{"compound": "GdFeBr", "space_group": "P-3m1", "method": "r2SCAN+rVV10", "volume [Å³/atom]": 24}
{"compound": "LiY2BCl2", "space_group": "P-3m1", "method": "DFT-r2SCAN", "volume [Å³/atom]": 20}
{"compound": "wakefieldite (YVO4)", "method": "r2SCAN+rVV10", "volume [Å³/atom]": 13, "lab value": "volume 13.28 Å³/atom (diffraction)"}
{"compound": "La2NiO4", "space_group": "Immm", "method": "r2SCAN+U", "volume [Å³/atom]": 14, "lab value": "La2NiO4 (Cmce): volume 13.39 Å³/atom (diffraction)"}
{"compound": "CsYNi4As4", "space_group": "P4/nmm", "method": "DFT-r2SCAN", "volume [Å³/atom]": 20}
{"compound": "Na2Sn2S3", "space_group": "C2/c", "method": "r2SCAN+rVV10", "volume [Å³/atom]": 25}
{"compound": "CaTaN2", "space_group": "R-3m", "method": "DFT-PBE", "volume [Å³/atom]": 12}
{"compound": "SrNdGaO4", "space_group": "I4mm", "method": "DFT-r2SCAN", "volume [Å³/atom]": 13}
{"compound": "TiCu2Si2", "space_group": "I4/mmm", "method": "DFT-r2SCAN", "volume [Å³/atom]": 13}
{"compound": "CsHf3Pd5", "space_group": "Amm2", "method": "r2SCAN+rVV10", "volume [Å³/atom]": 25}
{"compound": "La2Co", "space_group": "Pnnm", "method": "DFT-PBE", "volume [Å³/atom]": 30}
{"compound": "CsPt", "space_group": "R-3m", "method": "optB86b-vdW", "volume [Å³/atom]": 35}
{"compound": "monoclinic LaTaO4", "method": "DFT-r2SCAN", "volume [Å³/atom]": 14, "lab value": "volume 13.63 Å³/atom (diffraction)"}
{"compound": "K2PdO2", "space_group": "Immm", "method": "r2SCAN+rVV10", "volume [Å³/atom]": 16}
{"compound": "Cs2HfF6", "space_group": "P-3m1", "method": "DFT-r2SCAN", "volume [Å³/atom]": 20, "lab value": "volume 19.65 Å³/atom (diffraction)"}
{"compound": "Zr2Ir6B", "space_group": "Fm-3m", "method": "DFT-r2SCAN", "volume [Å³/atom]": 15}